GGA-PBE gives MgGa2S2Se2 (C2, #5) (+1.5% (001) biaxial strain) a calculated min. direct gap of 2.293 eV.

RPBE predicts that GeTi2O6 (C2, #5) has a calculated min. direct gap of 3.633 eV.

rev-vdW-DF2 gives h-boron nitride (P63/mmc, #194) (-1% strain applied along the [11-20] axis) a calculated min. direct gap of 3.588 eV. As measured, BN (hexagonal layered, P63/mmc) has a smallest direct gap of 6.36 eV (film, 300 K, photocurrent excitation spectroscopy).

r²SCAN predicts that ordered Mg0.5Hg0.5In2S4 (F-43m, #216) (+3% (110) biaxial strain) has a calculated min. direct gap of 1.141 eV.

GGA-PBEsol gives Zn7S4Se3 (R3m, #160) a calculated min. direct gap of 1.320 eV.

HSE gives beta-indium monoselenide (P63/mmc, #194) (external pressure of 0.5 GPa) a calculated min. direct gap of 1.046 eV. When InSe (P63/mmc) at ambient pressure is measured, the band gap is 1.28 eV.

GGA-PBEsol predicts that ordered Sc0.625Al0.375N (Pm, #6) (-2.4% (001) biaxial strain) has a calculated min. direct gap of 0.292 eV.

HSE06@PBE gives GaAlSb2 (R3m) (-2.25% uniaxial strain along [0001], other dimensions held) a calculated min. direct gap of 0.727 eV.

HSE gives ordered Ga0.75Al0.25As0.5P0.5 (Cm, #8) a calculated min. direct gap of 2.129 eV.

HSEsol predicts that KSnI2Br (Amm2, #38) (external pressure of 1.5 GPa) has a calculated min. direct gap of 0.421 eV.

PBE+D3(BJ) predicts that HfTiS4 (P2/m) (+1.5% shear strain between [010] and [001]) (remark: doubtful: the gap is so narrow that the bands may be crossed or inverted) has a calculated min. direct gap of 0.300 eV.

GGA-PBEsol predicts that Sr2ZrSnO6 (P4/mmm, #123) has a calculated min. direct gap of 2.971 eV.